| crystal | space group | system | theory | remark | result | measured |
|---|---|---|---|---|---|---|
| Cu₂BaO₂ | #141 | -3% equibiaxial strain in (100) | LDA+U | - | direction-averaged hole mass mh (harmonic mean) 0.720 m_e; energy relative to the unstrained structure 17.72 meV atom⁻¹; average in-plane stress (tensile positive) -6.355 GPa | - |
| CdCl2-type nickel chloride | #166 | -1% equibiaxial strain in (0001) | PBE+D3(BJ) | doubtful | effective mass of electrons 1.62 m_e | - |
| zinc-blende AlAs | F-43m | +0.75% biaxial strain in the (001) plane | HSE06@PBE | - | theoretical bandgap energy 2.01 eV | unstrained AlAs (F-43m): band gap = 2.16 eV |
| β-PbO2 | P42/mnm | +0.8% uniaxial strain along [110] | PET-OMat-S (machine-learned potential) | - | cell volume per atom 14.9 Å3/atom | unstrained PbO2 (P42/mnm): volume = 13.88 Å³/atom (diffraction) |
| PbSb₂S₂Te₂ | #160 | - | rev-vdW-DF2 | doubtful: the gap is so narrow that the bands may be crossed or inverted | theoretical bandgap energy 0.04 eV | - |
| SrZrSi2 | Amm2 | - | LDA+SOC | - | density of states at the Fermi energy 0.528 states/eV per atom; mean Fermi velocity ⟨vF⟩ 3.914 10⁵ m/s | - |
| B₂CS | #160 | - | PET-MAD-S 1.6 (machine-learned potential) | - | E_form -0.20 eV atom⁻¹ | - |
| SiGe₃O₈ | #5 | - | optB88-vdW | - | effective mass of electrons 0.50 m_e | - |
| iron palladium | #221 | - | MACE-MPA-0 (machine-learned potential) | not the ground state | C11 97.25 GPa; C12 172.5 GPa; C44 92.27 GPa | - |
| Pb₂SnGe₃ | #119 | - | r²SCAN+D3(BJ) | - | electronic DOS in a window of about ±0.2 eV centered on the Fermi energy 0.124 states/eV per atom | - |
| ZrHfN₂F₂ | #115 | ε = +3% along [110], all other strain components zero | GW (G0W0 from PBE) | - | theoretical bandgap energy 4.47 eV | - |
| LaHF | #216 | P = 12 GPa | MACE-MPA-0 (machine-learned potential) | without LO-TO splitting | highest-frequency Γ mode without LO–TO splitting 745 1/cm | - |